Computed values

Compound; Symmetry; Functional; Remark; Result; lab value
AgCu₂Sb; P6̄m2; vdW-DF-cx; -; energy of formation 0.28 eV per atom; -
InAlNSb; R3m; GGA-PBEsol; -; resistivity times mean free path, ρλ (along c) 56.91 10⁻¹⁶ Ω m²; -
CSi₃; R3m; GFN1-xTB (tight binding); doubtful: it relaxed to a cell whose proportions differ from the given one's by over 8%; volume 16.3 Å³ per atom; -
half-Heusler ZrNiSn; -; GGA-PBEsol; -; "Poisson's ratio (Hill average) 0.253; longitudinal speed of sound in a polycrystal 5.495 km/s; transverse speed of sound in a polycrystal 3.159 km/s; elastic Debye temperature 393.9 K"; Poisson's ratio 0.262 (half-Heusler, polycrystal, RUS), Debye temperature 398 K (from elastic constants, speeds of sound)
HfRuPtSi₂; I4̄m2; GGA-PBEsol; -; "elastic constant C33 377.4 GPa; elastic constant C44 71.85 GPa; Poisson's ratio (Hill average) 0.311; longitudinal speed of sound in a polycrystal 5.410 km/s; transverse speed of sound in a polycrystal 2.833 km/s; elastic Debye temperature 380.8 K"; -
WP; P6₃/mmc; GGA-PBE; -; volume 14.6 Å³ per atom; WP (Pnma): volume 14.39 Å³/atom (diffraction)
hexagonal MoP; -; GGA-PBEsol; -; "resistivity times mean free path, ρλ (in the basal plane) 12.41 10⁻¹⁶ Ω m²; resistivity times mean free path, ρλ (along c) 8.840 10⁻¹⁶ Ω m²"; -
Tc; Fm3̄m; rVV10; -; volume 14.9 Å³ per atom; Tc (P63/mmc): volume 14.30 Å³/atom (diffraction)